Simulation summary

VTi3C4 (I4/mmm) / HSE06 (remark: without LO-TO splitting) / top optical phonon: 711 cm⁻¹
Al<sub>3</sub>As<sub>4</sub>Ga<sub>2</sub>P (Imm2, orthorhombic), pressurized to 0.5 GPa / r2SCAN (remark: without LO-TO splitting) / top optical phonon: 429 cm⁻¹
Ga<sub>4</sub>Pd<sub>3</sub>Y (P4/mmm, tetragonal) / PET-OMat-S (machine-learned potential) (remark: without LO-TO splitting) / top optical phonon: 202 cm⁻¹
GaTa (Cmcm, orthorhombic) / r2SCAN (remark: without LO-TO splitting) / top optical phonon: 302 cm⁻¹
In<sub>4</sub>SSe (C2/m, monoclinic), (001) plane strained biaxially by +2% / HSE06 (remark: without LO-TO splitting) / top optical phonon: 167 cm⁻¹
antimonselite (diantimony triselenide), +2% strain applied along the [001] axis / LDA (remark: without LO-TO splitting) / top optical phonon: 217 cm⁻¹ [observed: unstrained Sb2Se3 (orthorhombic Pbnm, Pnma): highest zone-centre phonon = 213.3 cm⁻¹ (single crystal, Raman spectroscopy)]
AlAs<sub>4</sub>BGaIn (Pm, monoclinic), pressurized to 6 GPa / r2SCAN (remark: without LO-TO splitting) / top optical phonon: 609 cm⁻¹
GeTeTi (P4/nmm, tetragonal) / MACE-MPA-0 (machine-learned potential) (remark: without LO-TO splitting) / top optical phonon: 260 cm⁻¹
AsSTe (C2/m, monoclinic) / PBEsol (remark: without LO-TO splitting) / top optical phonon: 386 cm⁻¹
Al<sub>3</sub>As<sub>2</sub>GaSb<sub>2</sub> (P-4m2, tetragonal) / PBEsol (remark: without LO-TO splitting) / top optical phonon: 354 cm⁻¹
CuScSi (P6<sub>3</sub>/mmc, hexagonal), (0001) plane strained biaxially by +1.6%, remaining dimensions unchanged / HSE06 (remark: without LO-TO splitting) / top optical phonon: 324 cm⁻¹
N<sub>2</sub>ScZr (P4/mmm, tetragonal), -1% strain applied along the [110] axis / HISS (remark: without LO-TO splitting) / top optical phonon: 563 cm⁻¹
AgCaSi<sub>2</sub>Zn (I-4m2, tetragonal), (001) plane strained biaxially by +1.5% / HSEsol (remark: without LO-TO splitting) / top optical phonon: 473 cm⁻¹
wolframite-type ScTaO4 (P2/c), +1.5% biaxial strain in the (010) plane / PBEsol (remark: without LO-TO splitting) / top optical phonon: 801 cm⁻¹
HfO<sub>9</sub>Pb<sub>3</sub>Ti<sub>2</sub> (P4mm, tetragonal) / PBEsol (remark: without LO-TO splitting) / top optical phonon: 810 cm⁻¹
Ba<sub>2</sub>GeO<sub>6</sub>Pb (P2<sub>1</sub>, monoclinic) / r2SCAN (remark: without LO-TO splitting) / top optical phonon: 781 cm⁻¹